- GaLu₂Mg in Fm3̄m: SevenNet-0 (machine-learned potential) volume 23.2 Å³/atom
- CuAg3Cl4 in P-43m: PBEsol volume 23.6 Å³/atom
- NiCo₂Fe₂Ru in I4mm: PBEsol volume 11.1 Å³/atom
- Mn₂BaSb₂ in I4/mmm: SevenNet-l3i5 (machine-learned potential) (remark: not the ground state) volume 26.9 Å³/atom
- titania (TiO₂) in P4₂/nmc: PBEsol volume 9.7 Å³/atom; vs measured: TiO2 (P42/mnm): volume 10.39 Å³/atom (300 K, diffraction)
- AlScZnO₄ in Imma: r²SCAN+rVV10 volume 10.6 Å³/atom
- sulvanite-type copper tantalum selenide: PBEsol volume 22.1 Å³/atom
- Sn₃SSe₅ in Cm: r²SCAN+D3(BJ) volume 25.8 Å³/atom
- BaZrO3 in I4/mcm: rigid-ion Morse (force field) (remark: doubtful) volume 14.8 Å³/atom; vs measured: BaZrO3 (Pm-3m): volume 14.73 Å³/atom (diffraction)
- stannic oxide (SnO₂) in P3₂21: MACE-MPA-0 (machine-learned potential) volume 19.3 Å³/atom; vs measured: SnO2 (P42/mnm): volume 11.92 Å³/atom (diffraction)
- MoWN₂ in P3m1: r²SCAN+rVV10 volume 11.6 Å³/atom
- SnSi₂CGe₂ in Imm2: PBEsol volume 19.0 Å³/atom
- Nb₂Ti₃N₅ in I4/mmm: PET-OMAD-S (machine-learned potential) volume 9.8 Å³/atom
- bismuth oxyselenide (Bi₂O₂Se) in Fmmm: PBE volume 19.5 Å³/atom; vs measured: Bi2O2Se (I4/mmm): volume 18.49 Å³/atom (diffraction)
- CdI2-type ferrous bromide in P3̄m1: rev-vdW-DF2 volume 24.2 Å³/atom; vs measured: volume 25.63 Å³/atom (293 K, diffraction)
- perovskite potassium magnesium trifluoride in Pm3̄m: r²SCAN volume 12.5 Å³/atom; vs measured: volume 12.70 Å³/atom (diffraction)
- CuAl3 in C2/m: PET-MAD-S 1.6 (machine-learned potential) volume 14.6 Å³/atom
- Sn₂Ge₅Si in Pm: AM05 volume 25.9 Å³/atom
- Ba2YNbO6 in Fm-3m: SevenNet-0 (machine-learned potential) volume 15.7 Å³/atom; vs measured: volume 14.99 Å³/atom (diffraction)
- TiBrCl in P4/nmm: PET-OMat-S (machine-learned potential) volume 22.8 Å³/atom
- AuCu₃Sn₄ in P3̄m1: PBE volume 20.4 Å³/atom
- NiPtSi₂ in Pmn2₁: PBE volume 13.9 Å³/atom
- C40 TaSi2 in P6422: PBEsol volume 14.4 Å³/atom; vs measured: volume 14.47 Å³/atom (diffraction)
- Sc₄YN₅ in C2/m: PET-OMAD-S (machine-learned potential) volume 11.8 Å³/atom